Calculations on NaCl-type CeN ((111) in-plane biaxial strain of +1%) with LAK yield a V/N of 17 Å^3/atom. When unstrained CeN (Fm-3m) is measured, the volume is 15.73 Å³/atom (diffraction).
With MACE-MPA-0 (machine-learned potential), we obtain for A15 Cr₃Pt (under 10 GPa pressure) a V/N of 12 Å^3/atom. Experiment gives Cr3Pt (Pm-3n) at ambient pressure a volume of 13.08 Å³/atom (diffraction).